{"formula": "Ni8Al", "sg": "I4/mmm", "case": "double counting: fixed, kelvin: 600", "xc": "r²SCAN+DMFT at 600 K with a fixed double counting, paramagnetic", "Eg (DMFT, paramagnetic) [eV]": 0.0, "largest PM-state long-lived site magnetic moment along one axis calculated with DMFT [μ_B]": 0.19}
{"formula": "AuBe5-type ZrNi₅", "sg": "#216", "case": "double counting: fixed, kelvin: 600", "observed": "ZrNi5 (AuBe5 type, F-43m): band gap 0 eV (a metal, no gap)", "xc": "r²SCAN+DMFT at 600 K with a fixed double counting, paramagnetic", "Eg (DMFT, paramagnetic) [eV]": 0.0}
{"formula": "Fe₂₁Al₂B₆", "sg": "#225", "case": "double counting: fixed, kelvin: 600", "xc": "r²SCAN+DMFT at 600 K with a fixed double counting, paramagnetic", "Eg (DMFT, paramagnetic) [eV]": 0.0}
{"formula": "cubic perovskite SrFeO₃", "case": "double counting: following, kelvin: 600", "observed": "SrFeO3 (Pm-3m): band gap 0.0 eV (film, ellipsometry)", "xc": "r²SCAN+DMFT at 600 K, paramagnetic", "Eg (DMFT, paramagnetic) [eV]": 0.0, "largest PM-state long-lived site magnetic moment along one axis calculated with DMFT [μ_B]": 3.00, "maximum instantaneous local moment along a single axis (DMFT) [μ_B]": 3.29}
{"formula": "Ca₅Ir₃O₁₂", "sg": "#189", "case": "j: 0.2, double counting: following, bands: r2scan, kelvin: 600", "xc": "r²SCAN+DMFT at 600 K with J = 0.2 eV, paramagnetic", "Eg (DMFT, paramagnetic) [eV]": 0.0, "largest PM-state long-lived site magnetic moment along one axis calculated with DMFT [μ_B]": 0.48, "maximum instantaneous local moment along a single axis (DMFT) [μ_B]": 1.43}
{"formula": "CuV₅O₁₂", "sg": "#5", "case": "double counting: fixed, kelvin: 600", "xc": "r²SCAN+DMFT at 600 K with a fixed double counting, paramagnetic", "Eg (DMFT, paramagnetic) [eV]": 0.0, "largest PM-state long-lived site magnetic moment along one axis calculated with DMFT [μ_B]": 1.80, "maximum instantaneous local moment along a single axis (DMFT) [μ_B]": 2.08}
{"formula": "HfCoGe", "sg": "#62", "case": "double counting: fixed, kelvin: 600", "xc": "r²SCAN+DMFT at 600 K with a fixed double counting, paramagnetic", "Eg (DMFT, paramagnetic) [eV]": 0.0, "mass renormalisation factor within DMFT": 1.35, "largest PM-state long-lived site magnetic moment along one axis calculated with DMFT [μ_B]": 0.25}
{"formula": "FeCo3B4", "sg": "Pm", "case": "double counting: fixed, kelvin: 600", "xc": "r²SCAN+DMFT at 600 K with a fixed double counting, paramagnetic", "Eg (DMFT, paramagnetic) [eV]": 0.0}